| compound | symmetry | system | theory | remark | V/N [Å³ per atom] | experiment |
|---|---|---|---|---|---|---|
| InP | P6$_3$/mmc | - | DFT (PBE) | - | 22 | InP (F-43m): volume 25.41 Å³/atom (diffraction) |
| PbFCl | P6$_3$/mmc | - | SCAN | - | 21 | PbFCl (P4/nmm): volume 20.32 Å³/atom (diffraction) |
| AgCo$_2$Sn | Pmm2 | - | MACE-MPA-0 (machine-learned potential) | - | 15 | - |
| CrNbHfN3 | P3m1 | - | PET-OMat-S (machine-learned potential) | not the ground state | 11 | - |
| MgZnO$_2$ | R-3m | -2% uniaxial strain along [0001] | AM05 | - | 9 | - |
| CaGa$_4$O$_7$ | C2/c | +2% biaxial strain in the (001) plane | DFT (PBE) | - | 14 | unstrained CaGa4O7 (C2/c): volume 13.36 Å³/atom (diffraction) |
| Sc$_3$B$_5$As$_8$ | Pm | - | DFT (PBE) | - | 18 | - |
| θ-Al$_2$O$_3$ | - | - | PET-MAD-S 1.6 (machine-learned potential) | - | 9 | volume 9.37 Å³/atom (diffraction) |
| Co2NiSi6 | I4/mmm | - | revPBE | - | 13 | - |
| Sn | I4/mmm | - | GFN1-xTB (tight binding) | - | 36 | Sn (I41/amd): volume 27.06 Å³/atom (298 K, diffraction) |
| Ta$_2$WCo$_9$ | R3m | +0.75% uniaxial strain along [0001] | DFT (PBEsol) | - | 11 | - |
| Cs$_4$ZrSnI$_{12}$ | R-3m | +2.25% biaxial strain in the (11-20) plane | PET-MAD-S 1.6+D3(BJ) (machine-learned potential) | - | 44 | - |
| ScGaN$_2$ | P4/mmm | - | DFT-LDA | - | 10 | - |
| SiSn | Pm-3m | - | PET-OMat-S (machine-learned potential) | - | 22 | - |
| Ta$_2$VW$_3$ | Cmmm | - | DFT (PBEsol) | - | 16 | - |
| HfCoRuSi$_2$ | Cmme | - | r2SCAN meta-GGA | - | 14 | - |
| Sc$_2$AgSnN$_4$ | P-6m2 | - | DFT (PBEsol) | - | 14 | - |
| RuPtCu2Al8 | C222 | - | DFT (PBE) | - | 16 | - |
| In$_2$GeHfO$_7$ | Cm | -3% biaxial strain in the (001) plane | MACE-MPA-0 (machine-learned potential) | - | 14 | - |
| CdHgSe$_2$ | P3m1 | +1.5% uniaxial strain along [1-100] | PET-OMat-S (machine-learned potential) | - | 31 | - |
| HfNbN2 | P-6m2 | - | SevenNet-0 (machine-learned potential) | - | 11 | - |
| hexagonal antiperovskite NaBa$_3$N | - | - | r2SCAN meta-GGA | - | 44 | - |
| Pb$_2$SeTe | R-3m | - | optB88-vdW | - | 34 | - |
| InGaY2N4 | P-42m | +1.5% biaxial strain in the (100) plane | SevenNet-0+D3(BJ) (machine-learned potential) | - | 16 | - |
| NiAs-type PtBi | P63/mmc | at 3 GPa | PET-OMAD-S (machine-learned potential) | - | 22 | PtBi (P63/mmc) at ambient pressure: volume 22.13 Å³/atom (diffraction) |
| Hf3BC2 | I4/mmm | at 12 GPa | PET-OMAD-S (machine-learned potential) | - | 12 | - |
| TiCoSi$_4$ | F222 | at 20 GPa | PET-MAD-S 1.6 (machine-learned potential) | - | 11 | - |
| Hf$_2$TaCN$_2$ | Pm | - | DFT (PBEsol) | - | 11 | - |
| TiVO$_4$ | P2$_1$/c | -1.5% biaxial strain in the (001) plane | r2SCAN meta-GGA | - | 10 | - |
| CoPt$_2$NiSi$_4$ | Pm | - | MACE-MPA-0 (machine-learned potential) | - | 14 | - |
| InBi | R-3m | - | PET-OMat-S (machine-learned potential) | - | 30 | InBi (P4/nmm): volume 29.88 Å³/atom (diffraction) |
| MoWO$_6$ | P4mm | -3.6% uniaxial strain along [110] | PET-OMat-S (machine-learned potential) | - | 14 | - |